First-principles data

[PBE+D3(BJ)] MgCd₂SnO₄ [Amm2, No. 38], +2% uniaxial strain along [010], other dimensions held: effective mass of electrons = 0.39 mₑ
[optB88-vdW] HfTe₂ [P3̄m1, No. 164], -3% uniaxial strain along [1-100]: cell volume per atom = 31 Å³/atom
[PET-OMat-S (machine-learned potential)] fluorite-type CoSi₂ [Fm3̄m, No. 225], -1% biaxial strain in the (001) plane (remark: without LO-TO splitting): highest phonon wavenumber at q = 0 (without LO–TO splitting) = 346 cm⁻¹
[PBE+U] HfTi₃O₈ [Cmmm, No. 65], -3% biaxial strain in the (100) plane: hole effective mass (harmonic mean over directions) = 2.277 mₑ
[r²SCAN+rVV10] GeSi₂C₃ [P3m1, No. 156]: cell volume per atom = 12 Å³/atom
[GGA-PBEsol] NbMoC₂ [P4/mmm, No. 123] (remark: without LO-TO splitting): highest phonon wavenumber at q = 0 (without LO–TO splitting) = 598 cm⁻¹
[r²SCAN] YScInN₃ [P3m1, No. 156]: effective mass of electrons = 0.49 mₑ
[SevenNet-0 (machine-learned potential)] LaTiAl2O6 [R32], at 8 GPa: cell volume per atom = 10 Å³/atom
[GGA-PBE] In₂ScLaO₆ [P6̄m2, No. 187] (remark: doubtful): hole effective mass (harmonic mean over directions) = 1.454 mₑ
[PBE+D3(BJ)] LiC [Immm, No. 71], +1.5% biaxial strain in the (001) plane: strain energy Es = 2.295 meV atom⁻¹, avg. in-plane stress (+ = tension) = 1.954 GPa
[HSE06@PBE] InGaS3 [C2/m]: theoretical energy gap = 1.2 eV; vs experiment: InGaS3 (P61): band gap 2.73 eV (imaging spectroscopic ellipsometry)
[r²SCAN] Nb₂Mo₄IrPt [Pm, No. 6], +1.6% uniaxial strain along [010]: cell volume per atom = 16 Å³/atom
[MACE-MPA-0 (machine-learned potential)] Ca₂ZrTiO₆ [Amm2, No. 38]: formation energy per atom = -3.3 eV atom⁻¹
[HSEsol] HfZrS₄ [P3̄m1, No. 164]: theoretical energy gap = 1.4 eV
[GGA-PBE] InAg₃O₂ [Pmma, No. 51]: cell volume per atom = 20 Å³/atom
[GGA-PBE] A15 Nb₃Pb [Pm3̄n, No. 223]: theoretical energy gap = 0.0 eV; vs experiment: band gap 0 eV (A15, a metal, no gap)
[PBE0] InGaAs2 [P3m1]: theoretical min. direct gap = 1.027 eV; vs experiment: Ga0.5In0.5As (alloy, F-43m): band gap 0.72 eV (polycrystal, 300 K, direct, n = 5e16 to 2.5e18 cm-3, photoconductivity)
[GGA-PBEsol] Hf2VN3 [Immm], spins alternating (110) planes: cell volume per atom = 11 Å³/atom
[HSE] K₄ScTaCl₁₂ [R3̄m, No. 166]: theoretical min. direct gap = 2.775 eV
[LDA] WMoSi₄ [Cmmm, No. 65], -1.5% biaxial strain in the (100) plane: theoretical energy gap = 0.0 eV
[GGA-PBEsol] Mg₂GeSiO₆ [R3, No. 146]: formation energy per atom = -2.5 eV atom⁻¹
[PW91] Ge2Sb2Te5 [P1], P1 order with 44% unlike pairs (remark: doubtful: it includes the strain energy of another functional's geometry): formation energy per atom = -0.1 eV atom⁻¹; vs experiment: Ge2Sb2Te5 (layered tetradymite-like, P-3m1): formation enthalpy -96.16 kJ/mol, or -0.1107 eV/atom (298 K, silver-saturated, extrapolated from 455-505 K, EMF of galvanic cells)
[GGA-PBEsol] TaNbC [P3m1, No. 156], P3m1 order with 17% unlike pairs: electronic DOS in a window of about ±0.4 eV centered on the Fermi energy = 0.379 states/eV per atom, E_rel (reference: P3m1 ordering, 33% unlike pairs) = 0.902 meV atom⁻¹
[GGA-PBEsol] GaGe₂SbS₅, sheet, on the lattice of ScGe2SbS5 (remark: doubtful): ionization potential (IP) = 5.8 eV